Calculations on rock-salt RbI (Fm-3m) with rev-vdW-DF2 yield an isotropic shear modulus of 5.68 GPa, an orientation-averaged Young's modulus of 14.7 GPa, an isotropic Poisson's ratio of 0.292, an elastic tensor component C11 of 31.0 GPa, an elastic tensor component C12 of 2.1 GPa and an elastic tensor component C13 of 2.1 GPa. Experimentally, it has a shear modulus of 5.03 GPa, a Young's modulus of 13 GPa (polycrystal, 298 K), a Poisson's ratio of 0.31 (polycrystal, 298 K), a C11 of 26.5 GPa (cubic, single crystal, 260 K) and a C12 of 3.82 GPa (cubic, single crystal, 300 K).